Computed values

At the PBEsol level, MgLa4Cu in P4/mmm (remark: without LO-TO splitting) shows a maximum zone-center phonon frequency (no LO-TO splitting) of 196 1/cm. In the lab, ZnTe (zinc blende, F-43m) at ambient pressure shows a highest zone-centre phonon of 177 cm⁻¹ (single crystal, 300 K, off-resonance Raman). At the r²SCAN level, zinc telluride (ZnTe) (at 4 GPa) (remark: without LO-TO splitting) shows a maximum zone-center phonon frequency (no LO-TO splitting) of 198 1/cm. According to HSE06, Sc₂BN₃ in C2/m (remark: without LO-TO splitting) has a maximum zone-center phonon frequency (no LO-TO splitting) of 1077 1/cm. At the SevenNet-l3i5 (machine-learned potential) level, intermetallic BaSrCuZn in R3m (remark: without LO-TO splitting) shows a maximum zone-center phonon frequency (no LO-TO splitting) of 182 1/cm. When Pb3O4 (minium, P42/mbc) is measured, the highest zone-centre phonon is 548 cm⁻¹ (powder, 295 K, micro-Raman). At the PBEsol level, red lead (Pb₃O₄) in Pbam (remark: without LO-TO splitting) shows a maximum zone-center phonon frequency (no LO-TO splitting) of 495 1/cm. According to LDA, Ba2TlSbO6 in I4/m (remark: without LO-TO splitting) has a maximum zone-center phonon frequency (no LO-TO splitting) of 706 1/cm. According to PBEsol, AgZn₂InO₄ (silver zinc indium oxide) in I-42m (remark: without LO-TO splitting) has a maximum zone-center phonon frequency (no LO-TO splitting) of 553 1/cm. According to AM05, Ca₂AuSb (calcium gold antimonide) in P4/mmm (remark: without LO-TO splitting) has a maximum zone-center phonon frequency (no LO-TO splitting) of 215 1/cm.